Calculated properties

r²SCAN predicts that Zr2CaBaO6 (Amm2) (using the BaCaTi2O6 cell parameters) (remark: doubtful) has a hole mass (harmonic mean over directions) of 1.286 m_e.
AM05 gives W2Ni2Si3Ge (P4mm) a volume of 12.8 Å³/atom.
HSE06 gives Zn2WZr5 (I4/mmm) a theoretical band gap of 0.00 eV.
mBEEF gives ScAgMgSe3 (Cm) a formation energy of -1.18 eV/atom.
HSE06 gives Rb2NaCoH6 (P-3m1) (+1.2% shear strain between [0001] and [1-100]) an onset of strong absorption (10 per μm) of 5.062 eV, a reflectance at 589 nm of 6.523 %, a refractive index at 589 nm of 1.686, an extinction coefficient at 589 nm of 0.000, a refractive index at 193 nm of 1.557 and an extinction coefficient at 193 nm of 0.693.
SevenNet-0 (machine-learned potential) gives AgScSe2 (P-421m) a lowest optical phonon at the zone centre (negative if imaginary) of 33.13 cm⁻¹.
r²SCAN gives Al5Pt3 (Cmmm) a theoretical band gap of 0.00 eV.
MACE-MPA-0 (machine-learned potential) gives Ga3NbZr4 (I4/mmm) a formation energy of -0.40 eV/atom.
rVV10 predicts that C6H4BrNO (P21) (at 3 GPa) has a volume of 10.0 Å³/atom. Experiment gives C6H4BrNO (P21) at ambient pressure a volume of 11.84 Å³/atom (100 K, diffraction).
EAM (force field) predicts that Ni2Co4WMo (Cmmm) (-2.4% biaxial strain parallel to (010)) (remark: doubtful: it relaxed to a cell whose proportions differ from the given one's by over 8%) has a volume of 11.9 Å³/atom.
LDA (VWN) gives CoPS3 (C2/m) a density of states within about 0.2 eV of the Fermi level of 0.537 states/eV per atom.
r²SCAN predicts that IrSr3 (P6322) has a volume of 40.6 Å³/atom.
PBEsol+SOC predicts that ZnY2Si (P4/mmm) (using the La2ZnSi cell parameters) has a theoretical band gap of 0.00 eV.
r²SCAN predicts that Cu3Se2 (R32) (+2.4% biaxial strain parallel to (0001)) has a density of states within about 0.2 eV of the Fermi level of 0.728 states/eV per atom, an energy relative to the unstrained cell of 4.142 meV/atom and a mean in-plane stress, positive in tension of 2.035 GPa.
SevenNet-0 (machine-learned potential) predicts that Mo12Al3Ir (Fm-3) (remark: without LO-TO splitting) has a highest zone-center phonon of 295 cm-1.
GFN1-xTB (tight binding) gives Nb2TiPtS8 (P3m1) (at 1.5 GPa) a density of states within about 0.4 eV of the Fermi level of 0.912 states/eV per atom.
HSE06 predicts that 2H-CuYO2 (P63/mmc) (-2.4% biaxial strain parallel to (10-10)) has a theoretical smallest direct gap of 4.018 eV.
RPA@r2SCAN predicts that TlPtPO6 (P312) has a formation energy of -1.18 eV/atom.
HSE06 gives Sn2CoNiPd4 (Pmmm) a density of states within about 0.2 eV of the Fermi level of 0.262 states/eV per atom, a spin polarisation near the Fermi level of -3.84 % and a largest spin moment on one atom of 1.924 μB.
HSE06 gives Ni2Li7 (P-31m) a formation energy of 0.11 eV/atom.
DSH gives In2F3 (C2/m) a theoretical smallest direct gap of 3.264 eV and a median energy of the optical transitions of 5.851 eV.
PBEsol+DMFT gives PbInPd4Mn2 (R-3m) a largest lasting moment of a d shell in the paramagnet of 4.020 μB and a largest instantaneous moment of a d shell of 4.095 μB.
PET-OMat-S (machine-learned potential) predicts that CsCl-type InPd (+1.2% biaxial strain parallel to (110)) has an energy relative to the unstrained cell of 2.333 meV/atom and a mean in-plane stress, positive in tension of 1.676 GPa.
B1WC predicts that Bi2Sb2STe5 (P2/m) has a theoretical band gap of 0.63 eV.
r2SCAN+rVV10 predicts that ScBiS3 (R3c) (+1% biaxial strain in the (0001) plane) has a hole mass (harmonic mean over directions) of 0.998 m_e.
N12 gives AuCsTe (Cmcm) a hole mass (harmonic mean over directions) of 0.703 m_e.
LDA predicts that BeZn3Te3S (R3m) has a hole mass (harmonic mean over directions) of 0.276 m_e.
optB86b-vdW predicts that CuHfZr (P4/nmm) has a density of states within about 0.2 eV of the Fermi level of 0.614 states/eV per atom.
PBEsol predicts that AgCu3Ni6Ca2 (Imm2) has a density of states within about 0.4 eV of the Fermi level of 0.995 states/eV per atom.
r²SCAN gives TiZr3Sb2As2 (P-6m2) a formation energy of -1.07 eV/atom.
r2SCAN+rVV10 predicts that TlHCl2 (P21/m) (remark: doubtful: it relaxed to a cell whose proportions differ from the given one's by over 8%) has a lowest optical phonon at the zone centre (negative if imaginary) of 22.70 cm⁻¹.
HSE06 gives HgCu2GeSeTe3 (Cm) (remark: doubtful) a theoretical band gap of 0.31 eV.